{"formula": "Au₂Bi", "sg": "Fd3̄m, No. 227", "case": "at 2 GPa", "measured": "Au2Bi (Fd-3m) at ambient pressure: volume 20.87 Å³/atom (diffraction)", "xc": "DFT-LDA", "cell volume per atom [Å³ per atom]": 20.3}